Calculated properties

With DFT (r2SCAN), we obtain for RaBaO2 (space group Fd-3m, cubic) a hydrogenic donor ionization energy E_D of 2.74 meV, a donor Bohr radius of 40.4 angstrom and a static dielectric constant for point-charge screening of 67.6.
Calculations on LaThPbSb (space group P4/mmm) with DFT (r2SCAN) yield a formation energy of -0.97 eV/atom.
With r2SCAN+rVV10, we obtain for ZnAs2 (space group C2221, orthorhombic) a crystallographic density D_x of 4.98 g cm⁻³ and a cohesive energy of 2.75 eV/atom. In the lab, ZnAs2 (P21/c) shows a density of 5.08 g/cm³.
Calculations on the F–Si–Si–H surface dimer under +1% strain with VASP (PBE, half hole) yield a Si 2p XPS shift of the left-hand atom of 1.05 eV and a Si 2p chemical shift for the right-hand atom of 0.15 eV.
Calculations on Na3AlBr6 (space group C2) with r2SCAN+rVV10 yield a V/N of 27.4 Å^3/atom.
With r2SCAN+rVV10, we obtain for K3BiSe3 (space group P213, cubic) a V/N of 32.5 Å^3/atom. Experiment gives K3BiSe3 (P213) a volume of 32.79 Å³/atom (100 K, diffraction).
Calculations on HfO2: monoclinic HfO2 with 2 F and 1 Ti added, and 1 Hf and 1 O removed, structure abe538 with DFT (r2SCAN) yield a relative energy (starting structure = 0) of -0.31 eV.
Calculations on Ag3Pd/Pd(111), 0 °C with VASP (RPBE) yield a d-band centre position E_d of -3.47 eV, a minimum site-exchange energy with the second layer of 0.11 eV, an E_ads(CO) of -1.21 eV, a stretching frequency ν(M–CO) at the on-top site of 435 cm⁻¹ and a coverage of CO of 0.25 ML.
With HSE (32% exact exchange), we obtain for S in Al41Ga7N48 an energy referenced to the fully relaxed bulk binaries of 5 meV per cation.
With DFT (r2SCAN), we obtain for scheelite CaWO4 a formation energy of -2.88 eV/atom. Experimentally, it has a formation enthalpy of -1645 kJ/mol (298 K, Barin's thermochemical tables).
Calculations on FeSnSb (space group Fmmm, orthorhombic) with DFT (r2SCAN) yield a largest atom-resolved magnetic moment of 2.70 Bohr magnetons, a magnetization of 0.47 T, an absolute value of the spin polarization at E_F of 20 % and an energy of the lowest non-ferromagnetic order relative to the ferromagnetic state of 39 meV per magnetic atom.
With r2SCAN+D4, we obtain for YBiO2Cl2 (space group P4/nmm, tetragonal) a crystallographic density D_x of 6.26 g cm⁻³ and a signed distance to the hull of all other phases (positive above) of 17 meV/atom.